Simulation summary

Compound & Symmetry & Case & Method & Calculated Eg [eV] & observed \\
\hline
trigonal AlSiCN & No. 156 & at 4 GPa & DD-PBE0 & 4.6 & - \\
trigonal CsNaPH & No. 156 & - & SG4 & 1.2 & - \\
rhombohedral ordered Mg0.5Cd0.5SnO3 & No. 146 & - & DFT-PBEsol & 1.5 & - \\
monoclinic Ga2S3 & Cc & at 8 GPa & MN12-SX & 3.2 & Ga2S3 (monoclinic, Cc) at ambient pressure: band gap 3.05 eV (single crystal, 300 K, thermoreflectance) \\
rhombohedral B2Al3N3P2 & No. 160 & - & r2SCAN+SOC & 0.0 & - \\
orthorhombic WPt & No. 51 & - & PBEsol+SOC & 0.0 & - \\
tetragonal ordered Mg0.4Zn0.6S0.8Se0.2 & No. 119 & - & PBE0 & 4.2 & - \\
tetragonal HfPd2Ag & No. 139 & - & hybrid DFT (HSE06) & 0.0 & - \\
tetragonal ordered Mg0.5Hg0.5S & No. 115 & - & PBE0@PBE & 2.8 & - \\
monoclinic In2O3 & No. 12 & under uniaxial strain of +3% in the [100] direction, other dimensions fixed & SCAN+rVV10 & 1.0 & unstrained In2O3 (Ia-3): band gap 2.8 eV (indirect) \\
tetragonal BaAlAu2Ga & No. 119 & - & HSE12 & 0.0 & - \\
orthorhombic Nb2PtNi & No. 65 & - & HISS & 0.0 & - \\